{"compound": "In2Al3As5", "space_group": "C2", "method": "PBEsol", "remark": "doubtful", "lattice constant a [Å]": 13.03}
{"compound": "HfZrTi2O8", "space_group": "Imm2", "method": "PBEsol", "lattice constant a [Å]": 6.663, "lattice constant b [Å]": 6.679, "lattice constant c [Å]": 6.168}
{"compound": "vacancy-ordered double perovskite rubidium hexaiodoplatinate", "method": "r2SCAN", "lattice constant a [Å]": 11.38, "density [g/cm³]": 5.088, "mean distance to the nearest neighbour [Å]": 2.989, "shortest distance between two atoms [Å]": 2.694, "experiment": "a = 11.217 Å (diffraction)"}
{"compound": "WMoSe2Te2", "space_group": "P3m1", "method": "rev-vdW-DF2", "lattice constant a [Å]": 3.418, "lattice constant c [Å]": 13.55}
{"compound": "Ga3AlP2As2", "space_group": "P1", "system": "Cd substituting for Al, 1 in 4", "method": "r2SCAN", "lattice constant a [Å]": 3.954, "lattice constant b [Å]": 6.844, "lattice constant c [Å]": 6.828, "mean distance from the doped site to its 4 nearest neighbours [Å]": 2.539, "change in volume per atom [%]": 1.232}
{"compound": "titanium monosilicide (TiSi)", "space_group": "Cmmm", "method": "PBEsol", "lattice constant a [Å]": 3.631, "lattice constant b [Å]": 4.106, "lattice constant c [Å]": 3.786, "density [g/cm³]": 4.470, "mean distance to the nearest neighbour [Å]": 2.623, "shortest distance between two atoms [Å]": 2.623, "experiment": "TiSi (orthorhombic, Pnma): density = 4.24 g/cm³"}
{"compound": "palladium ditelluride (PdTe2)", "space_group": "C2/m", "method": "PBE", "lattice constant a [Å]": 7.101, "lattice constant b [Å]": 4.103, "lattice constant c [Å]": 5.201, "density [g/cm³]": 7.926, "mean distance to the nearest neighbour [Å]": 2.733, "mean distance from Pd to its 6 nearest neighbours [Å]": 2.734, "experiment": "PdTe2 (CdI2 type, P-3m1): density = 8.29 g/cm³ (polycrystal)"}
{"compound": "tetragonal CsAuCl3", "space_group": "I4/mmm", "method": "PBE", "lattice constant a [Å]": 7.623, "lattice constant c [Å]": 11.29, "experiment": "a = 7.51, c = 10.89 Å (K7_6)"}
{"compound": "ZrWC", "space_group": "P3m1", "method": "PBE", "lattice constant a [Å]": 3.145, "lattice constant c [Å]": 5.081}
{"compound": "4H-silicon carbide", "system": "N substituting for C (site 1 of 2), under -1.5% of biaxial strain in the (0001) plane, 25% N", "method": "PBE", "lattice constant a [Å]": 3.047, "lattice constant c [Å]": 10.11, "mean distance from the doped site to its 4 nearest neighbours [Å]": 1.895, "change in volume per atom [%]": -0.771}
{"compound": "VTaC2", "space_group": "P4/mmm", "method": "r2SCAN", "lattice constant a [Å]": 3.074, "lattice constant c [Å]": 4.323}
{"compound": "1T-hafnium diselenide", "method": "PBE+D3(BJ)", "lattice constant a [Å]": 3.717, "lattice constant c [Å]": 6.088, "density [g/cm³]": 7.668, "mean distance to the nearest neighbour [Å]": 2.669, "mean distance from Se to its 3 nearest neighbours [Å]": 2.669, "experiment": "a = 3.744 Å (CdI2 type), density = 7.46 g/cm³"}
{"compound": "BaSrHf2O6", "space_group": "Imm2", "system": "F substituting for O (site 2 of 3), 16.7% F", "method": "r2SCAN", "lattice constant a [Å]": 5.889, "lattice constant b [Å]": 8.408, "lattice constant c [Å]": 5.846, "mean distance from the doped site to its 2 nearest neighbours [Å]": 2.236, "change in volume per atom [%]": 2.285}
{"compound": "InScO3", "space_group": "P63/mmc", "method": "PBE", "lattice constant a [Å]": 3.466, "lattice constant c [Å]": 12.72, "density [g/cm³]": 5.214, "mean distance to the nearest neighbour [Å]": 2.106, "shortest distance between two atoms [Å]": 2.001}
{"compound": "ZB gallium arsenide", "system": "Si substituting for As, 12.5% Si", "method": "r2SCAN", "lattice constant a [Å]": 5.658, "mean distance from the doped site to its 4 nearest neighbours [Å]": 2.387, "change in volume per atom [%]": -0.491}
{"compound": "Si2GeN4", "space_group": "P1", "method": "PBE", "lattice constant a [Å]": 5.772, "lattice constant b [Å]": 7.949, "lattice constant c [Å]": 7.982}
{"compound": "dimolybdenum carbide (Mo2C)", "space_group": "P-3m1", "method": "PBE", "lattice constant a [Å]": 3.058, "lattice constant c [Å]": 4.654, "density [g/cm³]": 8.982, "mean distance to the nearest neighbour [Å]": 2.115, "shortest distance between two atoms [Å]": 2.115, "experiment": "a = 3.002, c = 4.729 Å (Mo2C type, pseudohexagonal), density = 9.06 g/cm³ (Mo2C type, hexagonal, x-ray)"}
{"compound": "wolframite-type scandium tantalate", "space_group": "P2/c", "method": "PBE", "lattice constant a [Å]": 4.840, "lattice constant b [Å]": 5.757, "lattice constant c [Å]": 5.157, "density [g/cm³]": 6.703, "mean distance to the nearest neighbour [Å]": 1.969, "β of the conventional cell [°]": 91.38}
{"compound": "Sr6In12PbAs11", "space_group": "P31m", "method": "r2SCAN", "lattice constant a [Å]": 7.452, "lattice constant c [Å]": 18.15}
{"compound": "CaCuP", "space_group": "P63/mmc", "system": "Mg substituting for Cu, 1 in 8", "method": "PBE", "lattice constant a [Å]": 4.065, "lattice constant c [Å]": 8.042, "mean distance from the doped site to its 3 nearest neighbours [Å]": 2.434, "change in volume per atom [%]": 2.631}
{"compound": "RuIr", "space_group": "R-3m", "method": "PBE", "lattice constant a [Å]": 2.713, "lattice constant c [Å]": 13.32, "density [g/cm³]": 17.22, "mean distance to the nearest neighbour [Å]": 2.713, "shortest distance between two atoms [Å]": 2.713}
{"compound": "rhombohedral NaAsF6", "space_group": "R-3", "system": "Mo substituting for As, 1 in 4", "method": "PBEsol", "lattice constant a [Å]": 5.446, "lattice constant c [Å]": 14.30, "mean distance from the doped site to its 6 nearest neighbours [Å]": 1.881, "change in volume per atom [%]": 6.317}
{"compound": "In2Ga5P7", "space_group": "Imm2", "method": "PBEsol", "lattice constant a [Å]": 3.928, "lattice constant b [Å]": 27.63, "lattice constant c [Å]": 5.549}
{"compound": "Si5C3", "space_group": "Pm", "system": "Bi substituting for Si (site 4 of 5), 1 in 20", "method": "r2SCAN", "lattice constant a [Å]": 5.786, "lattice constant b [Å]": 3.156, "lattice constant c [Å]": 5.977, "mean distance from the doped site to its nearest neighbour [Å]": 2.248, "change in volume per atom [%]": 2.233}
{"compound": "Pt2B", "space_group": "P6_3/mmc", "method": "PBE", "lattice constant a [Å]": 2.940, "lattice constant c [Å]": 10.42, "density [g/cm³]": 17.07, "mean distance to the nearest neighbour [Å]": 2.198, "shortest distance between two atoms [Å]": 2.198}
{"compound": "C11b molybdenum digermanide", "method": "PBE", "lattice constant a [Å]": 3.334, "lattice constant c [Å]": 8.284, "experiment": "a = 3.313, c = 8.195 Å (β, X-ray diffraction)"}
{"compound": "CoIr", "space_group": "P4/nmm", "system": "Mn substituting for Ir (next to 4 Co and 8 Ir), 25% Mn", "method": "PBE", "lattice constant a [Å]": 2.706, "lattice constant c [Å]": 13.71}
{"compound": "Pt3PdSi4", "space_group": "Pm", "method": "PBEsol", "lattice constant a [Å]": 5.562, "lattice constant b [Å]": 3.582, "lattice constant c [Å]": 5.944}
{"compound": "InAlN2", "space_group": "Pmn2_1", "method": "PBE", "lattice constant a [Å]": 3.322, "lattice constant b [Å]": 5.891, "lattice constant c [Å]": 5.338}
{"compound": "CdZnTe2", "space_group": "P3m1", "system": "As substituting for Te (next to 3 Cd and 1 Zn), 25% As", "method": "PBE", "lattice constant a [Å]": 4.379, "lattice constant c [Å]": 7.396, "mean distance from the doped site to its 4 nearest neighbours [Å]": 2.623, "change in volume per atom [%]": -5.629}
{"compound": "GeSSe", "system": "I substituting for S in a sheet, 1 in 12", "method": "PBEsol", "lattice constant a [Å]": 3.507, "height between the outermost atoms [Å]": 3.579, "mean distance from the doped site to its 3 nearest neighbours [Å]": 2.978, "change in area per atom [%]": 1.402}
{"compound": "YBi2SbS6", "space_group": "Cm", "system": "Br substituting for S (site 4 of 6), 8.33% Br", "method": "PBE+D3(BJ)", "lattice constant a [Å]": 18.34, "lattice constant b [Å]": 4.030, "lattice constant c [Å]": 6.983, "mean distance from the doped site to its 6 nearest neighbours [Å]": 3.083, "change in volume per atom [%]": 2.843}